Calculated properties

DFT (r2SCAN) run on In12(NF6)(PF6)11 [P-3m1] finished: cell volume per atom = 14.9 Å³/atom
DFT (r2SCAN) run on Cu2ZnGeSe2S2 [C2] finished: cell volume per atom = 20.1 Å³/atom
PBE0 run on Ba2CaSi4B2O14 [I-42m] finished: cell volume per atom = 13.4 Å³/atom; vs experiment: volume = 13.43 Å³/atom (diffraction)
optB86b-vdW run on molybdomenite (PbSeO3) finished: cell volume per atom = 15.9 Å³/atom; vs experiment: volume = 15.93 Å³/atom (diffraction)
DFT-PBEsol run on Sc8Te [I4/mmm] finished: cell volume per atom = 22.9 Å³/atom
DFT (r2SCAN) run on Ca3Be2Si4 [P-62m] finished: cell volume per atom = 19.4 Å³/atom
DFT (r2SCAN) run on Sr3CaMn2O8 [P4mm] finished: cell volume per atom = 12.4 Å³/atom
r2SCAN+U run on Gd3MoO7 [P212121] finished: cell volume per atom = 13.4 Å³/atom
hybrid DFT (HSE06) run on KCuHfS3 [Cmcm] finished: cell volume per atom = 21.6 Å³/atom
DFT (r2SCAN) run on Cd3O2S [Cc] finished: cell volume per atom = 18.8 Å³/atom
DFT (r2SCAN) run on Zn2GeO4 [P4122] finished: cell volume per atom = 10.4 Å³/atom; vs experiment: Zn2GeO4 (R-3): volume = 13.41 Å³/atom (diffraction)
DFT (r2SCAN) run on Na2SiO3 [Cmc21] finished: cell volume per atom = 12.7 Å³/atom; vs experiment: volume = 12.58 Å³/atom (diffraction)
r2SCAN+U run on CoZr2O5 [Cmcm] finished: cell volume per atom = 13.6 Å³/atom
r2SCAN+rVV10 run on LaI4 [P-1] finished: cell volume per atom = 43.2 Å³/atom
DFT (r2SCAN) run on Ga3O3N [R-3m] finished: cell volume per atom = 10.3 Å³/atom
DFT (r2SCAN) run on V54B [P4/mmm], no spin finished: cell volume per atom = 13.2 Å³/atom